GeSi₂N₄ in P2₁/m, (001)-plane biaxial strain: -3% / PBEsol / cell length a 7.533 Å / b-axis lattice constant 2.886 Å / unit-cell parameter c 7.893 Å / volumetric mass density 4.067 g cm⁻³ / mean distance to the closest neighbouring atom 1.737 Å / d_min(Si–first shell) 1.722 Å
Ni₄SiGe₃ in Pm, under uniaxial strain of -1% in the [010] direction / PBEsol / atomic volume 12.8 Å³/atom
rock-salt HfN in Fm-3m / r2SCAN+rVV10 / N(E) within ~0.2 eV of EF 0.303 states/eV per atom / Fermi-surface average of vF 10.93 10⁵ m/s
Hg4Cr2As3I3 in Pm / PBEsol / N(E) within ~0.4 eV of EF 0.242 states/eV per atom / spin polarization P close to the Fermi level 69.81 % / highest spin magnetic moment among all atomic sites 3.774 μ_B
PbBi₂Nb₂O₉ in I4/mmm / PBE+D3(BJ) / cell length a 3.925 Å / unit-cell parameter c 24.68 Å / volumetric mass density 8.344 g cm⁻³ / mean distance to the closest neighbouring atom 2.113 Å / d_min(Pb–first shell) 2.775 Å / distance from lead to the furthest atom in its first coordination sphere 2.794 Å [experiment: a = 3.887, c = 25.53 Å (diffraction)]
La₂PtAuAl₆ in Cm, at 2 GPa / SevenNet-0 (machine-learned potential) / atomic volume 20.4 Å³/atom
Ge₃Si₃N₈ in R3, (0001)-plane biaxial strain: -1.2% / PET-OMAD-S (machine-learned potential) / atomic volume 10.3 Å³/atom
SiPb in P63/mmc / r2SCAN / atomic volume 25.1 Å³/atom
Ti2NbVO8 in Pmmm, -1% biaxial strain in the (100) plane / PBEsol / magnetization M 0.14 μ_B/atom
HfTiN₂F₂ in P4̄m2 / SevenNet-l3i5 (machine-learned potential) / minimum optical phonon frequency ω_min at the Γ point (imaginary modes negative) -143.2 cm-1
Pb₂TiSnO₆ in Pmm2, in the Pb₂ZrSnO₆ lattice / PBE / hole effective mass mh* harmonically averaged over directions 0.790 m₀
Rb₄GaVF₁₂ in P3̄m1 / PET-MAD-S 1.6 (machine-learned potential) / minimum optical phonon frequency ω_min at the Γ point (imaginary modes negative) 45.57 cm-1